Simulation summary

Crystal, Space group, Method, Average volume per atom [A^3/atom], expt.
NaNbO3, R3c, r2SCAN, 11.9, "volume 11.93 Å³/atom (84 K, diffraction)"